{"formula": "stannite copper zinc silicon sulfide", "sg": "I-42m", "case": "(110) plane strained biaxially by +0.8%", "xc": "HSE", "computed band gap [eV]": 2.5, "observed": "unstrained Cu2ZnSiS4 (β): optical gap 3.2 eV (powder, approximate, absorption edge of α/β mixture, diffuse reflectance)"}
{"formula": "RbTiPO5", "sg": "Pna21", "case": "at 10 GPa", "xc": "DD-r2SCANH", "computed band gap [eV]": 6.1, "observed": "RbTiPO5 (Pna21) at ambient pressure: optical gap 3.35 eV (along b, polarized transmission)"}
{"formula": "InB3P3As", "sg": "Cm", "case": "(001) plane strained biaxially by -0.5%", "xc": "HSE", "remark": "doubtful", "computed band gap [eV]": 0.4}
{"formula": "Pb2Cd3SeTe4", "sg": "Cm", "xc": "optB86b-vdW", "computed band gap [eV]": 1.2}
{"formula": "Ga6PAs5", "sg": "C2", "case": "+3% uniaxial strain parallel to [100]", "xc": "HSE", "computed band gap [eV]": 1.3}
{"formula": "BaAl2Ga2O7", "sg": "P63/m", "case": "under 4.5 GPa pressure", "xc": "AM05", "computed band gap [eV]": 4.3}
{"formula": "Nb3W2", "sg": "C2/m", "case": "on the lattice of V3W2", "xc": "HSE", "computed band gap [eV]": 0.0}
{"formula": "Mn4Pt2CuAg", "sg": "C222", "case": "(001) plane strained biaxially by +3%", "xc": "HSE", "computed band gap [eV]": 0.0}
{"formula": "Au4Ag4Cd", "sg": "I4/mmm", "xc": "GGA-PBEsol", "computed band gap [eV]": 0.0}
{"formula": "B2 VRu", "sg": "Pm-3m", "xc": "HSE12", "computed band gap [eV]": 0.0, "observed": "band gap 0 eV (CsCl type, a metal, no gap)"}
{"formula": "NiGeO3", "sg": "R-3", "case": "R-3 configuration, 25% heteroatomic pairs", "xc": "Hartree-Fock", "computed band gap [eV]": 14.5}
{"formula": "Ge2TeS3", "sg": "C2", "case": "+1% uniaxial strain along [010]", "xc": "HSE", "computed band gap [eV]": 2.7}
{"formula": "CaPt2Au4", "sg": "I4/mmm", "case": "-1.2% uniaxial strain parallel to [110]", "xc": "HISS", "computed band gap [eV]": 0.0}
{"formula": "Hf2S2TeSe", "sg": "Imm2", "case": "on the lattice of Re2S2TeSe", "xc": "HSE", "computed band gap [eV]": 0.0}
{"formula": "BiOF", "sg": "R-3m", "xc": "DD-RSH-CAM", "computed band gap [eV]": 5.1, "observed": "BiOF (P4/nmm): band gap 3.93 eV (powder, diffuse reflectance)"}
{"formula": "BeCdSi2As4", "sg": "I-4", "xc": "HSE12s", "computed band gap [eV]": 1.8}
{"formula": "InGaAl8As4P6", "sg": "Pm", "case": "(001) plane strained biaxially by +0.75%", "xc": "evGW@r2SCAN", "computed band gap [eV]": 2.2}
{"formula": "La2NiCuSi4", "sg": "Amm2", "xc": "vdW-DF3-opt2", "computed band gap [eV]": 0.0}
{"formula": "Ta4Pt3", "sg": "P6/mmm", "xc": "HSEsol", "computed band gap [eV]": 0.0}
{"formula": "Ag4Co", "sg": "Ibam", "case": "+1.5% uniaxial strain along [100]", "xc": "PBEsol+DMFT", "computed band gap [eV]": 0.0}
{"formula": "Mn3Fe3PtCo", "sg": "P4mm", "xc": "WC", "computed band gap [eV]": 0.0}
{"formula": "LiSc2BiO6", "sg": "R3", "case": "(0001) plane strained biaxially by -2.25%", "xc": "HSE", "computed band gap [eV]": 4.1}
{"formula": "In5GaP4Sb2", "sg": "Cm", "case": "(001) plane strained biaxially by +0.8%", "xc": "HSE", "computed band gap [eV]": 0.5}
{"formula": "Cu8SnGe", "sg": "P422", "case": "+1% uniaxial strain parallel to [110]", "xc": "HSE", "computed band gap [eV]": 0.0}